Simulation summary

rhombohedral FeLa2MgS6 (R-3)
functional: MACE-MPA-0 (machine-learned potential)
ΔE_f: -1.35 eV/atom

tetragonal FeScGe (P4/nmm)
functional: HSE
electronic DOS in a window of about ±0.4 eV centered on the Fermi energy: 0.330 states/eV per atom
DOS spin polarization near E_F: -50.27 %
max. atomic spin moment m_s: 3.169 μB
experiment: FeScGe (hexagonal Fe2P-type, P-62m): ordered moment 0.53 μB (single crystal, for Fe, 4 K, single-crystal neutron diffraction)